Computed values

hexagonal KAlSi (P63/mmc) was studied in PBEsol+SOC, where its calculated band gap equals 0.36 eV.
Within LDA, Hf2SnGeO8 (I-4m2) is found to have a calculated band gap of 3.19 eV.
tetragonal EuTi2Ir2 (I4/mmm) (in the unit cell of CaTi2Ir2) was studied in LDA (VWN), where its calculated band gap equals 0.00 eV.
inverse spinel Mg2SnO4 (Imma) was studied in r²SCAN, where its calculated band gap equals 3.44 eV.
triclinic NaLiNi2O4 (P-1) was studied in optB86b-vdW, where its calculated band gap equals 0.00 eV.
rhombohedral Mg2AlIn3O8 (R-3m) was studied in r2SCAN+D3(BJ), where its calculated band gap equals 2.83 eV.
L10 CrPt was studied in GGA-PBEsol, where its calculated band gap equals 0.00 eV.
orthorhombic BaIn2S2Se2 (Cccm) was studied in PBEsol0, where its calculated band gap equals 3.61 eV.
Within BEEF-vdW, Ir5Ni (P4/mmm) (-1% biaxial strain in the (110) plane) is found to have a calculated band gap of 0.00 eV.
CdI2-type SiS2 (P-3m1) (+2.25% axial strain along [11-20] at fixed cross-section) was studied in N12, where its calculated band gap equals 1.36 eV.
infinite-layer LaNiO2 was studied in HSE, where its calculated band gap equals 0.00 eV.
monoclinic Mg2ScPd2 (C2/m) was studied in HISS+SOC (remark: doubtful: it relaxed to a cell whose proportions differ from the given one's by over 8%), where its calculated band gap equals 0.00 eV.
K2PtSe2 (Cmc21) was studied in HSE, where its calculated band gap equals 2.14 eV.
trigonal Ru3Al2Sn (P-3m1) (in the unit cell of Fe3Al2Sn) was studied in LDA, where its calculated band gap equals 0.00 eV.
Within LDA, trigonal Sr2YS3 (P-3m1) is found to have a calculated band gap of 0.00 eV.
Within GGA-PBEsol, tetragonal Mn2FeSi (P4/mmm) (in the unit cell of Mn2FeZn) is found to have a calculated band gap of 0.00 eV.
hexagonal KZnP (P63/mmc) was studied in GGA-PBEsol, where its calculated band gap equals 0.96 eV.
Within DSH, rhombohedral Rb3Al2GaBi3H3 (R3) (under uniaxial strain of +1% in the [1-100] direction) is found to have a calculated band gap of 1.01 eV.
Within GGA-PBEsol, Pt2Mo-type MoNi2 ((001) in-plane biaxial strain of -3%) is found to have a calculated band gap of 0.00 eV.
Within PBEsol+D3(BJ), rhombohedral Al2PbBr6 (R3) (in the unit cell of Ga2PbBr6) is found to have a calculated band gap of 2.35 eV.
YCuIn (P63/mmc) was studied in HSE, where its calculated band gap equals 0.00 eV.
tetragonal Hg4SSe2Te (P-4m2) was studied in WC, where its calculated band gap equals 0.00 eV.
Within GGA-PBEsol, RbKS (F-43m) is found to have a calculated band gap of 2.13 eV.
orthorhombic Cs2AgAs (Cmcm) ((001) in-plane biaxial strain of +1.5%) was studied in GGA-PBEsol, where its calculated band gap equals 0.98 eV.
Within HISS, tetragonal La2SnPbO2 (P4mm) is found to have a calculated band gap of 0.00 eV.
orthorhombic InGa2AlAs4 (Pmm2) ((001) in-plane biaxial strain of -1.6%) was studied in HSE, where its calculated band gap equals 1.32 eV.
PdInSb (Fmmm) (on the lattice of AgInSb) was studied in GGA-PBEsol, where its calculated band gap equals 0.00 eV.
Within GGA-PBEsol, tetragonal Ti2CuPd5 (I4/mmm) ((001) in-plane biaxial strain of -3.6%) is found to have a calculated band gap of 0.00 eV.
MgIn4As4Se (R3m) was studied in M06-SX, where its calculated band gap equals 0.61 eV.
Experiment gives unstrained Zn2PN3 (Cmc21) a band gap of 3.7 eV (powder, diffuse reflectance). Within B1WC, wurtzite-derived Zn2PN3 ((010) in-plane biaxial strain of -1%) is found to have a calculated band gap of 4.14 eV.
Experimentally, GaAs0.6Sb0.4 (alloy, F-43m) has a band gap of 0.95 eV (298 K, E0 transition; flash-evaporated films and bulk samples, optical measurement). Within HISS, rhombohedral Ga5As3Sb2 (R3m) is found to have a calculated band gap of 0.49 eV.
Within GGA-PBEsol, Pb3SnS3Se (R3m) (remark: doubtful: the gap is so narrow that the bands may be crossed or inverted) is found to have a calculated band gap of 0.09 eV.